Calculated properties

MN12-SX predicts that Na₂LiFeH₆ [Fm3̄m] has a highest spin magnetic moment among all atomic sites of 1.178 μB.
GFN1-xTB (tight binding) predicts that Ag₉Pd [P4/m] has a volume of 18.6 A^3/atom.
DFT-r2SCAN gives LaRuSi₂ [Cmcm] a lowest zone-center optical phonon frequency (negative if imaginary) of 97.50 cm⁻¹.
DFT-r2SCAN gives KAlO₂ (potassium aluminate) [Pbca] (ε_biax = +1.6% in the (001) plane) a static dielectric constant κ of 8.1.
MACE-MPA-0+D3(BJ) (machine-learned potential) gives HfTiSnS₆ [R3] (remark: doubtful: it relaxed to a cell whose proportions differ from the given one's by over 8%) a volume of 20.8 A^3/atom.
DFT-r2SCAN gives SrTaNO2 [P4mm] an electron band mass of 0.52 m₀.
PET-OMAD-S+D3(BJ) (machine-learned potential) gives C17H22B10 [P-1] (at 0.5 GPa) (remark: without LO-TO splitting) a highest-frequency Γ mode without LO–TO splitting of 3123 cm⁻¹.
HSE03 predicts that Ca4Cu8PbGeAs6 [I-42m] has a volume of 18.5 A^3/atom.
optB86b-vdW gives Mo₂TaV₃C₄ [P3̄m1] a calculated E_g of 0.00 eV.
DFT-r2SCAN gives inverse perovskite Sr₃GeO [Pnma] (P = 4 GPa) a median optical transition energy E_med of 2.577 eV.
TM predicts that Cr₂Mn₃Al [P4/mmm] (ε_biax = -0.75% in the (100) plane) has a DOS near E_F (about ±0.2 eV) of 0.565 states/eV per atom and a direction-averaged in-plane stress σ_ip (positive for tension) of -4.830 GPa.
DFT-HSE06 predicts that ferroelectric lithium tantalate (+1% uniaxial deformation along [11̄00]) has a volume of 10.6 A^3/atom. In the lab, unstrained LiTaO3 (R3c) shows a volume of 10.57 Å³/atom (293 K, diffraction).
DFT-PBEsol predicts that Pt2Cu3 [I4/mmm] has a C33 of 214.9 GPa, a C44 of 118.1 GPa, a Poisson's ratio (Hill) of 0.357, a polycrystalline longitudinal sound velocity of 4.481 km s⁻¹, a polycrystalline shear wave velocity of 2.110 km s⁻¹ and a Debye temperature (elastic) of 301.8 K.
DFT-PBEsol gives CoAu2Sn4 [C2/m] a calculated E_g of 0.00 eV.
MS2 gives Co₂HfGe₂ [I4/mmm] a DOS near E_F (about ±0.2 eV) of 0.443 states/eV per atom.
DFT-r2SCAN predicts that PtCu₃ [Pm3̄m] ((110) plane strained biaxially by +2%, remaining dimensions unchanged) has a calculated E_g of 0.00 eV. In the lab, unstrained PtCu3 (ordered L1_2, Pm-3m) shows a band gap of 0 eV (metallic, no gap).
HSE06+D3 gives C₈H₈Br₄ [P2₁/c] a volume of 13.9 A^3/atom. Experimentally, it has a volume of 13.40 Å³/atom (173 K, diffraction).
DFT-PBEsol predicts that Fe₃PtNi₂ [Cmmm] has a volume of 11.7 A^3/atom.
SevenNet-l3i5 (machine-learned potential) predicts that Au₅Si [C2/m] has a volume of 17.9 A^3/atom.
DFT-HSE06 gives Pt₄Ag₃ [R3] a DOS near E_F (about ±0.2 eV) of 0.405 states/eV per atom.
PET-OMat-S (machine-learned potential) gives UCd [P4/mmm] a B_0 of 69 GPa.
DFT-r2SCAN predicts that L12 FePt₃ (-0.8% uniaxial deformation along [111]) (remark: not the ground state) has a volume of 14.7 A^3/atom. In the lab, unstrained FePt3 (Pm-3m) shows a volume of 14.42 Å³/atom (diffraction).
DFT-PBEsol gives NbMo₂Ge₂Si₄ [Fmm2] a Debye temperature (elastic) of 626.6 K.
DFT-PBEsol predicts that Co₂GaGe [Fm3̄m] (ε = +2.25% along [111], all other strain components zero) has a DOS near E_F (about ±0.2 eV) of 0.409 states/eV per atom, a ⟨v_F⟩ of 4.542 10⁵ m/s, a spin polarization near E_F of 28.25 %, a highest spin magnetic moment among all atomic sites of 0.626 μB, a magnetocrystalline anisotropy energy (MAE, easy axis positive) of -0.005 meV/atom and a magneto-crystalline anisotropy energy (MAE) per volume (positive values favour an easy axis) of -0.071 MJ/m³.
GW (G₀W₀@PBE) gives Al₄Si₃GeO₁₄ [R3̄m] (at the lattice parameters of Sc₄Si₃GeO₁₄) a strong-absorption onset (α = 10 μm⁻¹) of 5.665 eV, a spectral reflectance at 589 nm of 8.760 %, an index of refraction n for 589 nm light of 1.841, an extinction coefficient at 589 nm of 0.000, an index of refraction n for 193 nm light of 2.146 and an extinction coefficient at 193 nm of 0.309.
EAM (force field) predicts that Ta₃Ti₂W₃ [Immm] (+1.6% uniaxial deformation along [001]) has a volume of 17.2 A^3/atom.
BEEF-vdW predicts that Co₂AuCuN [P4/mmm] (remark: not the ground state) has a net spin moment of 0.00 μB per atom.
DFT-r2SCAN gives Cs₂CrF₅ [P4/mmm] (at the lattice parameters of Cs₂MoF₅) a mean nearest-neighbor separation of 2.238 Å and an avg. NN distance at the Cr site (6 neighbors) of 1.959 Å.
DFT-PBEsol gives Ba₃Ca₃CdAu₄ [Cm] a DOS near E_F (about ±0.4 eV) of 0.712 states/eV per atom.
MACE-MPA-0 (machine-learned potential) gives Mn4Co3Ni [I4/mmm] a B_0 of 172 GPa.
DFT-r2SCAN gives Nb₆MnMg [Pm3̄] (-2.4% uniaxial deformation along [111]) (remark: doubtful: the average over energy may be far from the value at the Fermi level itself, and can even change the other way) a DOS near E_F (about ±0.2 eV) of 0.701 states/eV per atom.
v2-sregTM predicts that Mo2ReS4Se2 [P3m1] has a DOS near E_F (about ±0.2 eV) of 0.302 states/eV per atom.